wurtzite CdS (P6₃mc, hexagonal), uniaxial strain ε = +1% along [11̄00] by HSE06 hybrid DFT -> theoretical band-gap energy 1.96 eV; vs observed: unstrained CdS (wurtzite, P63mc): band gap 2.5 eV
B-V2O5 (C2/c), +3% biaxial strain in the (010) plane by HSE06 hybrid DFT -> theoretical band-gap energy 2.56 eV; vs observed: unstrained V2O5 (orthorhombic, Pmmn): optical gap 2.2 eV (single crystal, optical absorption edge)
CaTi2Ga4 (I4/mmm) by HSE06 hybrid DFT -> theoretical band-gap energy 0.00 eV
InGa3N4 (Amm2), +2% biaxial strain in the (001) plane, other dimensions held by GLLB-SC -> theoretical band-gap energy 1.45 eV; vs observed: InGa3N4 (alloy, P63mc): band gap 2.55 eV (film, 105 nm, 295 K, optical transmission)
Co₂WVSb₂ (P4̄m2, tetragonal) by HSE06 hybrid DFT -> theoretical band-gap energy 0.00 eV
CuCdAlS3 (Cm) by HSE06 hybrid DFT -> theoretical band-gap energy 1.96 eV
Te (R3̄, rhombohedral), P = 1.5 GPa by HSE06 hybrid DFT -> theoretical band-gap energy 0.98 eV; vs observed: Te (P3221) at ambient pressure: band gap 0.33 eV
monoclinic WO₃ (P2₁/c, monoclinic), uniaxial strain ε = +1% along [010] by DFT-LDA (remark: doubtful: the cells may differ in a second way, such as a distortion that only some of them made, so their differences needn't come from the stated change) -> theoretical band-gap energy 1.20 eV; vs observed: WO3 (P21/c): band gap 2.6 eV (n-type)